Computed values

## TaIrGe in F$\bar{4}$3m, #216, (110) in-plane biaxial strain of +1.6%
SevenNet-l3i5 (machine-learned potential) results
volume: 18 Å3/atom

## TiNi$_4$Ga in F$\bar{4}$3m, #216
DFT (PBEsol) results
volume: 12 Å3/atom

## Lu2C3N6 in R32, +2.25% biaxial strain in the (10-10) plane
r2SCAN meta-GGA results
volume: 15 Å3/atom
measured: unstrained Lu2C3N6 (R32): volume 15.16 Å³/atom (293 K, diffraction)

## LiMgTlF4 in I4mm
DFT (PBEsol) results
volume: 15 Å3/atom

## Mg2ScPd2 in C2/m, +0.8% uniaxial strain along [001]
DFT (PBEsol) results
volume: 17 Å3/atom

## CuAgSr2As2 in No. 187
r2SCAN meta-GGA results
volume: 24 Å3/atom

## HfV$_3$P$_2$ in I4mm, #107, (110) in-plane biaxial strain of -0.75%
DFT (PBEsol) results
volume: 13 Å3/atom

## hexagonal HfRuP
PET-OMat-S (machine-learned potential) results
volume: 15 Å3/atom

## BaPdZn$_2$ in R$\bar{3}$m, #166
HSE12s+SOC results
volume: 25 Å3/atom

## ScIr$_2$Ga in Fm$\bar{3}$m, #225, (110) in-plane biaxial strain of +2%
DFT (PBEsol) results
volume: 15 Å3/atom

## LiTiPdTl in F$\bar{4}$3m, #216
r2SCAN meta-GGA results
volume: 16 Å3/atom

## Ru$_2$CuAl$_3$ in Amm2, #38
DFT-LDA results
volume: 13 Å3/atom

## Hf$_2$SiN in P6$_3$/mmc, #194
HSE12s results
volume: 15 Å3/atom

## Cd$_6$ZrO$_8$ in Fm$\bar{3}$m, #225
MACE-MPA-0 (machine-learned potential) results
volume: 15 Å3/atom

## KScS2 in P-3m1
PET-MAD-S 1.6+D3(BJ) (machine-learned potential) results
volume: 23 Å3/atom
measured: KScS2 (R-3m): volume 22.76 Å³/atom (292 K, diffraction)

## Ti$_3$Mo$_3$Al$_2$ in Pmm2, #25
r2SCAN meta-GGA results
volume: 16 Å3/atom

## BaAsSi in P$\bar{6}$m2, #187
vdW-DF3-opt2 results
volume: 28 Å3/atom

## BaSrSn$_2$N$_4$ in I$\bar{4}$, #82
rSCAN results
volume: 18 Å3/atom

## Zn2SSe in P-4m2
MACE-MPA-0 (machine-learned potential) results
volume: 22 Å3/atom

## RbHS in P21/m
HSEsol results
volume: 26 Å3/atom

## Ca$_2$PtO$_4$ in Pbam, #55
vdW-DF-cx results
volume: 13 Å3/atom

## 3R-MoS2 in R3m, +2% uniaxial strain along [1-100]
DFT-LDA results
volume: 17 Å3/atom
measured: unstrained MoS2 (R3m): volume 17.68 Å³/atom (diffraction)

## Ni$_3$N (nickel nitride) in P6$_3$22, #182
HSE06 hybrid DFT results
volume: 10 Å3/atom

## antiperovskite Mg$_3$NBi
r2SCAN meta-GGA results
volume: 17 Å3/atom

## InSnSb in F$\bar{4}$3m, #216
DFT (PBEsol) results
volume: 31 Å3/atom

## NaFePb$_2$O$_6$ in R3, #146
r2SCAN meta-GGA results
volume: 13 Å3/atom

## Sr$_2$As$_2$O$_2$Se$_3$ in C2/m, #12
MACE-MPA-0 (machine-learned potential) results
volume: 23 Å3/atom

## GaSnSb in P$\bar{3}$m1, #164, under uniaxial strain of +3% in the [1$\bar{1}$00] direction
r2SCAN meta-GGA results
volume: 32 Å3/atom

## ZrSe in P4/nmm, #129
r2SCAN+D3(BJ) results
volume: 20 Å3/atom

## LiCuC$_2$ in P4/mmm, #123
r2SCAN+SOC results
volume: 14 Å3/atom

## La$_7$In in Fm$\bar{3}$m, #225
DFT (PBEsol) results
volume: 32 Å3/atom

## Ba$_2$ScBiO$_6$ in R$\bar{3}$, #148, (0001) in-plane biaxial strain of +2%
r2SCAN meta-GGA results
volume: 15 Å3/atom